Calculated properties

* hafnium monosilicide (HfSi) (Pnma, No. 62), (011) surface plane, outer planes as cut: Si2/Hf2/Hf2/Si2 at depths of 0.0/0.8/1.6/2.4 Å, axes: 6.9 × 3.8 × 5.2 Å: optB88-vdW//rev-vdW-DF2 (remark: not checked against measurements) work function 4.53 eV
* cobalt disilicide (CoSi2) (Fm-3m, No. 225), suspended (100)-oriented film, 1.24 nm in thickness,, conduction along [001] at 300 K, ordered array of 7.1 hydrogen adatoms per nm² on the upper face of 9 atomic layers ending in silicon on both sides: RPBE on rescaled r2SCAN geometries (remark: not checked against measurements) ballistic conductance per width 12.1 G₀/nm, ballistic conductance per cross-sectional area 0.748 ×10¹⁵ S/m², ratio to the bulk's ballistic conductance per area 0.950, ratio to the bulk's conductivity (at the same constant relaxation time) 0.733, ratio to the clean film's ballistic conductance (along the same crystal direction) 0.817
* boron arsenide (BAs) (F-43m, No. 216), Mg substituting for B at the (111) coherent twin boundary, rotational twin, defect charge q = -1: PBEsol on rescaled r2SCAN geometries (VASP) (remark: not checked against measurements; uncertain by about 0.005 eV from the potential step across the fault) segregation energy (on the site nearest the fault plane, negative if bound, from the side of the polar fault on which the guest's energy is lower) -0.078 eV, segregation energy (on the lowest site near the fault, negative if bound, from the side of the polar fault on which the guest's energy is lower) -0.139 eV
* gas-phase dissociation Ru(PhEt)⁺ → Ru + PhEt⁺, PhEt: ethylbenzene: ωB97M-V//ωB97X-D3(BJ) (remark: not checked against measurements; an atom's spin-orbit lowering may be too small) dissociation energy at 0 K 4.55 eV
* peroxy linkage formed by self-trapped holes (charge state +2) in an amorphous oxide of In and Ga in the atomic ratio 1:2, on atoms within a few Å of an O site at the VBM, initially bonded to Ga (1.87 Å), In (2.02 Å) and In (2.05 Å): HISS (remark: a learned potential made the glass; not checked against measurements, and a related check on crystals missed; one site in one model) transition level below conduction band (+2/0) 1.95 eV, transition level above valence band (+2/0) 1.77 eV
* reaction Co(CO)3(NO)(g) + HCHO(g) → Co(s) + CO2(g) + 3 CO(g) + H2(g) + 1/2 N2(g): rev-vdW-DF2 (remark: this method missed its lab check, putting depositions too far uphill) electronic reaction energy 0.14 eV, reaction free energy with each gas at 1 bar (200 °C) -2.28 eV, reaction free energy with each gas at 1 bar (300 °C) -2.72 eV, reaction free energy with each gas at 1 bar (400 °C) -3.16 eV
* Al(C2H5)2F* → Al(C2H5)2* + F* on the Al-terminated RuAl(100) surface: r2SCAN+rVV10//rev-vdW-DF2 (remark: this method puts whole depositions too far uphill) reaction energy (each species adsorbed separately) 1.00 eV
* the reaction Ru(tmm)(CO)3* → Ru(CO)3* + tmm* on Ru(0001) precovered with 7.5 H per nm², 1.59 nm² cell, tmm: trimethylenemethane: r2SCAN+rVV10//rev-vdW-DF2 (remark: the same calculation in rev-vdW-DF2 missed its lab check on clean surfaces' barriers; DFT didn't follow the whole path; the clean surface's value is doubtful) energy of the transition state less that on the clean surface, both relative to the gas 0.35 eV
* amorphous Si3N4 with 4.3 NH2 and 4.3 NH per nm², carrying the product of Mo(cht)(CO)3 → Mo(cht)(CO)2* + CO, reaction Mo(cht)(CO)2* + H2 → Mo(cht)(CO)2(H2) (which leaves the surface), 1.16 nm² cell: r2SCAN+rVV10 (remark: one patch of a glass that a learned potential made; the slab has a lower form) Mo-H distance at the transition state (a bond that the reaction forms) 2.32 Å, Mo-N distance at the transition state (a bond that the reaction breaks) 2.89 Å, lower bound on the transition state's imaginary frequency 175 cm-1, zero-point correction to the transition-state energy (relative to the separated reactants) 0.08 eV
* gaseous WF6(OMe2): PBE0-D3(BJ) W-F distance (centre to ligand) 1.835 Å, W-O distance (centre to ligand) 3.672 Å, intrinsic atomic orbital charge on the central W 2.49 e, Bader charge on the central W 3.57 e
* polar orthorhombic Hf0.5Zr0.5O2 (No. 29) with 3.12% of the anions replaced by N and 1.56% of the O sites vacant to balance charge, unstressed, one Hf16Zr16O61N2 SQS, uniform polarization inversion, polar → tetragonal → reversed polar: DFT-PBEsol (remark: the same calculation in r2SCAN+rVV10 missed its lab check; real films switch at far lower fields) intrinsic coercive field from the path's steepest slope (forward) 12.7 MV/cm, intrinsic coercive field from the path's steepest slope (backward) 9.5 MV/cm
* tetragonal (P42/nmc) HfO2 with Ce on 6.25% of the cation sites, clamped to the polar phase's (111) plane at -2% biaxial strain, in its own lowest orientation, one quasi-random Hf30Ce2O64 cell: r2SCAN+rVV10 (remark: this method missed its lab check; the tetragonal cell is distorted, and is tetragonal only on average) energy relative to the polar Pca21 film 27.7 meV per formula unit
* gaseous NbI, name: niobium monoiodide: ωB97M-V//ωB97X-D3(BJ) (remark: not checked against measurements) vertical ionization energy 7.11 eV, adiabatic ionization energy 7.07 eV
* monoclinic (P21/c) ZrO2, clamped to the polar phase's (111) plane at +2% biaxial strain, in its own lowest orientation: HSE06 on r2SCAN+rVV10 geometries (remark: not checked against measurements) calculated band gap 5.51 eV
* silicon (Si), pair made of Pt on a lattice site and a C interstitial defect (Pt_{Si}–C_{i}), charge +1, spin 1/2, about Cs symmetry, nucleus: Si with 1 C at 1.81 Å and 3 Si at 2.34 to 2.39 Å, 1.81 Å from the atom with the most spin: PBEsol on HSE06 geometries net spin on the atom (in its Voronoi cell) 0.023 electrons
* Ru6ScP4 (P-6m2, No. 187): DFT-r2SCAN lattice constant a 6.889 Å, lattice constant c 3.650 Å [lab value: a = 6.9, c = 3.625 Å (single crystal, single-crystal X-ray diffraction)]
* p(2×2)-O/Ir(111) (0.25 ML, fcc hollow), surface O atom (bonded to Ir, and to C of the adsorbate; 0.8 Å above the adsorbate-free surface's top heavy atom) beside reacted CF2 (split into CF (on Ir and O) and F (on Ir)), surface coverage 0.98 nm⁻²: r2SCAN on r2SCAN+rVV10 geometries (remark: other products may be lower) Bader charge of O (ground state) -1.09 e, Bader charge of O (with the core hole, counting its charge) -0.72 e
* InCuPt2 (P4/mmm, No. 123): RPBE + Boltzmann transport (remark: the same calculation in r2SCAN missed its lab check) phonon-limited resistivity at 673 K (along a) 25.2 μΩ cm, phonon-limited resistivity at 673 K (along c) 14.7 μΩ cm, phonon-limited resistivity at 673 K (averaged over directions) 20.3 μΩ cm
* Ni substituting for Mo at the (112)[1-10] symmetric tilt grain boundary in C11b MoSi2, 1.22 solute atoms per nm²: RPBE (remark: not checked against measurements) segregation energy from the same sort of site in bulk MoSi2 (negative if bound) (most stable site) -0.56 eV
* a free-standing (101) film of 2 cation layers cut from rutile (P42/mnm) TiO2, bare: r2SCAN+rVV10 (remark: not checked against measurements) effective coordination number in cation layer 1 (counted from the surface, mean of both faces) 4.2
* CH3Cl(ads) → CH3(ads) + Cl(ads) on IrAl(110) with mixed Al/Ir termination: r2SCAN+rVV10//rev-vdW-DF2 (remark: not checked against measurements) reaction energy (each species adsorbed separately) -1.07 eV
* carbon (C) (Fd-3m, No. 227), In substituting for C at the (111) coherent twin boundary, q = -1: HSE06 on r2SCAN geometries (remark: not checked against measurements) segregation energy (on the site nearest the fault plane, negative if bound) -0.496 eV
* antipolar Pbca phase of ZrO2 with Al substituted on 6.25% of the cation sites and 1.56% of the O sites vacant for charge compensation, epitaxial constraint: polar phase (111), biaxial strain -1%, orientation of lowest energy for this phase, 1 SQS, Zr30Al2O63: DFT-r2SCAN (remark: not checked against measurements) shortest edge of the pseudocubic cell 5.042 Å, middle edge of the pseudocubic cell 5.080 Å, longest edge of the pseudocubic cell 5.223 Å
* amorphous InZnO_x (In/Zn = 1/1), Zn atom (bonded to 4 O at 1.90 to 2.04 Å), quenched, defect-free, sample ID 1: DFT-r2SCAN (remark: such values missed their lab check; a learned potential made the glass) quadrupole coupling C_Q of ⁶⁷Zn -25.2 MHz, field-gradient asymmetry η 0.36